At the HSE06, on the structure from r²SCAN+rVV10, of the electrons alone, at long wavelengths level, MgSb2Te4 in R-3m shows a HSE06-calculated refractive-index anisotropy Δn of 0.823 and a refractive index from the HSE06 hybrid functional of 4.364.

According to DD-r²SCANH, TbHBr2 in P63/mmc (remark: 4f levels left out) has a calculated VBM–CBM gap of 5.73 eV.

At the DFT (r2SCAN) level, the scandium nitride Sc2N in R-3m shows a plasma frequency anisotropy ωp,mid/ωp,max along the principal axes of 1, a fraction of incident solar radiation absorbed by a flat surface of 53 %, a visible light transmittance of a film 10 nm thick of 47 %, a plasmonic quality factor −ε1/ε2 at 633 nm of 0.00, a reflectance at 633 nm of 48 % and a reflectance contrast between polarisations at 633 nm of 13 points.

At the r²SCAN+U level, the calcium iron oxide CaFeO2 in R-3m (remark: the magnetic order is undecided) shows a maximum on-site magnetic moment of 3.54 μ_B, a magnetic polarization J of 0.00 T and a magnetic energy difference ΔE = E_other − EFM (lowest-energy other order) of 0.0 meV per magnetic atom.

According to r²SCAN+rVV10, the magnesium zinc telluride MgZn4Te5 in I-4m2 has a density of 5.27 g/cm³, an energy above the lowest-energy combination of other phases of 10 meV atom⁻¹ and an atomization energy per atom of 2.73 eV per atom.

At the r²SCAN+rVV10 level, a (01-12)-oriented surface of lithium barium magnesium germanide Li2BaMg2Ge2 in R-3m shows a γ_surf of 0.80 J/m².

According to DD-RSH-CAM with spin-orbit coupling, Al2SnO5 in P-1 has a calculated VBM–CBM gap of 5.98 eV.

At the DFT (r2SCAN) level, the yttrium copper silicide YCu4Si3 in P4/mmm shows a density of 5.96 g/cm³, an energy above the lowest-energy combination of other phases of 38 meV atom⁻¹, an atomization energy per atom of 4.59 eV per atom and a density of states at the Fermi level of 0.29 per eV per atom.

According to PBEsol, from the optical spectrum, the lanthanum telluride La2Te in I4/mmm (wavelength: 633, thickness: 10) has a Drude plasma frequency of 3.50 eV.

As measured, Pd3Nb (I4/mmm) has a volume of 15.01 Å³/atom (diffraction). At the r²SCAN, at 300 K with vibrations level, D022 Pd3Nb in I4/mmm shows a phonon-corrected volume V at 300 K from the r2SCAN meta-GGA of 15.41 Å^3/atom.

According to hybrid DFT (HSE06), the thallium copper zirconium sulfide TlCuZrS3 in Cmcm has a calculated minimum vertical gap between the valence and conduction bands of 1.57 eV.

According to r²SCAN+rVV10 with the gap of HSE06, with independent particles, the indium antimonide InSb has a film extinction coefficient at 365 nm of 1.69 and a thin-film refractive index (n) at λ = 365 nm of 3.83.

At the hybrid DFT (HSE06) level, Ag2HgGeSeS3 in Cm shows a calculated minimum vertical gap between the valence and conduction bands of 1.10 eV and a calculated band gap with SOC of 1.09 eV.

At the G0W0@r²SCAN level, the calcium gold oxide CaAu2O4 in I41/a (start: r²SCAN) shows a G0W0-corrected r2SCAN minimum direct band gap of 3.43 eV and a r2SCAN-based G0W0 direct–fundamental gap difference of 0.03 eV.

According to DFT (r2SCAN), GeSi7 in P-43m has a r2SCAN-BTE κl ∥ a at 300 K of 68.61 W/m·K, a BTE-calculated b-direction phonon thermal conductivity κph at 300 K in r2SCAN of 68.61 W/m·K, a lattice thermal conductivity along the c axis at 300 K (BTE, r2SCAN) of 68.61 W/m·K, a phonon mean free path at 50% cumulative lattice thermal conductivity at 300 K (BTE, r2SCAN) of 334.4 nm, a Tr(κL)/3 of the isotopically pure material at 300 K (BTE, r2SCAN functional) of 76.44 W/m·K and a r2SCAN four-phonon scattering fraction for heat-carrying modes at 300 K of 5.12 %.

According to r²SCAN, for the best-conducting or the mean polarisation, the zirconium telluride Zr2Te3 in P-31c (remark: above a zero of ε1 at 0.74 eV that is too damped to count) has an energy of the lowest-lying plasmon mode for the most conducting or the mean polarization of 17.10 eV.